{"compound": "Mn3Cs4F13", "space_group": "P4/mmm", "method": "r2SCAN meta-GGA", "maximum on-site magnetic moment [μ_B]": 3.28, "Js [T]": 0.40, "abs((N_↑ − N_↓)/(N_↑ + N_↓)) at EF [%]": 100, "energy change from FM to the most stable non-FM ordering [meV per magnetic atom]": 1}
{"compound": "YNb3O6", "space_group": "Immm", "method": "r2SCAN meta-GGA", "maximum on-site magnetic moment [μ_B]": 0.37, "Js [T]": 0.00, "energy change from FM to the most stable non-FM ordering [meV per magnetic atom]": -4}
{"compound": "Zn3RuBa2As4", "space_group": "C2/m", "method": "r2SCAN meta-GGA", "maximum on-site magnetic moment [μ_B]": 0.87, "Js [T]": 0.00, "abs((N_↑ − N_↓)/(N_↑ + N_↓)) at EF [%]": 0.0, "energy change from FM to the most stable non-FM ordering [meV per magnetic atom]": -9}
{"compound": "CsNa2Mn3As3", "space_group": "P4/nmm", "method": "r2SCAN meta-GGA", "maximum on-site magnetic moment [μ_B]": 4.13, "Js [T]": 0.00, "energy change from FM to the most stable non-FM ordering [meV per magnetic atom]": -345}
{"compound": "Fe3Cu2F10", "space_group": "C2/m", "method": "r2SCAN+U", "maximum on-site magnetic moment [μ_B]": 3.51, "Js [T]": 0.00, "energy change from FM to the most stable non-FM ordering [meV per magnetic atom]": -7.4}
{"compound": "V3LiCs2F12", "space_group": "R-3m", "method": "r2SCAN+U", "remark": "the magnetic order is undecided", "maximum on-site magnetic moment [μ_B]": 1.51, "Js [T]": 0.25, "energy change from FM to the most stable non-FM ordering [meV per magnetic atom]": 0.0}
{"compound": "TcWCl7", "space_group": "C2/m", "method": "r2SCAN+U", "maximum on-site magnetic moment [μ_B]": 1.90, "Js [T]": 0.00}
{"compound": "LiNiO2 (lithium nickelate)", "space_group": "P21/c", "method": "HSE06 hybrid DFT", "maximum on-site magnetic moment [μ_B]": 0.86, "Js [T]": 0.00, "energy change from FM to the most stable non-FM ordering [meV per magnetic atom]": -1}
{"compound": "CrF3 (chromium trifluoride)", "space_group": "R-3c", "method": "r2SCAN meta-GGA", "maximum on-site magnetic moment [μ_B]": 2.37, "Js [T]": 0.00, "energy change from FM to the most stable non-FM ordering [meV per magnetic atom]": -12.6, "experiment": "ordered moment = 3 μB (for Cr, 4.2 K)"}
{"compound": "Co7Mn5B6", "space_group": "Pmm2", "method": "r2SCAN meta-GGA", "maximum on-site magnetic moment [μ_B]": 2.99, "Js [T]": 1.63, "abs((N_↑ − N_↓)/(N_↑ + N_↓)) at EF [%]": 11, "energy change from FM to the most stable non-FM ordering [meV per magnetic atom]": 69}
{"compound": "VMnCdO4", "space_group": "Imma", "method": "r2SCAN+U", "maximum on-site magnetic moment [μ_B]": 4.11, "Js [T]": 0.83, "energy change from FM to the most stable non-FM ordering [meV per magnetic atom]": 11}
{"compound": "MnLaGe3", "space_group": "I4mm", "method": "r2SCAN meta-GGA", "remark": "the magnetic order is undecided", "maximum on-site magnetic moment [μ_B]": 2.97, "Js [T]": 0.00, "abs((N_↑ − N_↓)/(N_↑ + N_↓)) at EF [%]": 0.0, "energy change from FM to the most stable non-FM ordering [meV per magnetic atom]": -1.9}
{"compound": "WFeMg2O6", "space_group": "P1", "method": "r2SCAN+U", "maximum on-site magnetic moment [μ_B]": 3.87, "Js [T]": 0.00, "energy change from FM to the most stable non-FM ordering [meV per magnetic atom]": -106.4}
{"compound": "Ba2Cr3As2O2", "space_group": "I4/mmm", "method": "r2SCAN meta-GGA", "maximum on-site magnetic moment [μ_B]": 3.13, "Js [T]": 0.00, "abs((N_↑ − N_↓)/(N_↑ + N_↓)) at EF [%]": 0.0, "experiment": "ordered moment = 3.3 μB (for Cr, neutron powder diffraction)"}
{"compound": "Fe7Ti9O24", "space_group": "P1", "method": "r2SCAN+U+rVV10", "remark": "the magnetic order is undecided", "maximum on-site magnetic moment [μ_B]": 3.41, "Js [T]": 0.00, "energy change from FM to the most stable non-FM ordering [meV per magnetic atom]": -3}
{"compound": "FeThSi", "space_group": "I41md", "method": "DFT (PBE)", "maximum on-site magnetic moment [μ_B]": 1.14, "Js [T]": 0.00, "abs((N_↑ − N_↓)/(N_↑ + N_↓)) at EF [%]": 0.0, "energy change from FM to the most stable non-FM ordering [meV per magnetic atom]": -14}
{"compound": "Mn2Li3GeP", "space_group": "P4mm", "method": "DFT (PBE)", "maximum on-site magnetic moment [μ_B]": 3.13, "Js [T]": 0.00, "abs((N_↑ − N_↓)/(N_↑ + N_↓)) at EF [%]": 0.0, "energy change from FM to the most stable non-FM ordering [meV per magnetic atom]": -132}
{"compound": "SrCuSi2O6", "space_group": "I4/m", "method": "r2SCAN meta-GGA", "maximum on-site magnetic moment [μ_B]": 0.68, "Js [T]": 0.00, "energy change from FM to the most stable non-FM ordering [meV per magnetic atom]": -6}
{"compound": "AuMnTe4", "space_group": "P2/m", "method": "r2SCAN meta-GGA", "maximum on-site magnetic moment [μ_B]": 4.11, "Js [T]": 0.27, "abs((N_↑ − N_↓)/(N_↑ + N_↓)) at EF [%]": 90, "energy change from FM to the most stable non-FM ordering [meV per magnetic atom]": 24}
{"compound": "TlMn2AsTe", "space_group": "P4/mmm", "method": "r2SCAN meta-GGA", "maximum on-site magnetic moment [μ_B]": 4.03, "Js [T]": 0.00, "energy change from FM to the most stable non-FM ordering [meV per magnetic atom]": -349}
{"compound": "Mn3Co4", "space_group": "R-3", "method": "r2SCAN meta-GGA", "maximum on-site magnetic moment [μ_B]": 3.10, "Js [T]": 2.18, "abs((N_↑ − N_↓)/(N_↑ + N_↓)) at EF [%]": 77, "energy change from FM to the most stable non-FM ordering [meV per magnetic atom]": 100}
{"compound": "CuTlF3", "space_group": "I4/mcm", "method": "r2SCAN meta-GGA", "maximum on-site magnetic moment [μ_B]": 0.72, "Js [T]": 0.00, "energy change from FM to the most stable non-FM ordering [meV per magnetic atom]": -60}
{"compound": "norsethite-type barium manganese carbonate", "space_group": "R-3m", "method": "r2SCAN meta-GGA", "maximum on-site magnetic moment [μ_B]": 4.21, "Js [T]": 0.00, "energy change from FM to the most stable non-FM ordering [meV per magnetic atom]": -17}
{"compound": "TaUB4", "space_group": "P6/mmm", "method": "r2SCAN meta-GGA", "remark": "the magnetic order is undecided", "maximum on-site magnetic moment [μ_B]": 0.95, "Js [T]": 0.00, "abs((N_↑ − N_↓)/(N_↑ + N_↓)) at EF [%]": 0.0, "energy change from FM to the most stable non-FM ordering [meV per magnetic atom]": -2}